Calculated properties

* Li₄BN₅ (P4/mmm, no. 123): PBE magnetic moment 0.00 μ_B/atom
* Nd4Sb3 (I-43d): the Hubbard-I limit (on PBEsol, with multiplets scaled to measurement) Hubbard-I f-ion valence 3, energy to transfer an electron from the valence band to the f shell (Hubbard-I) 1.5 eV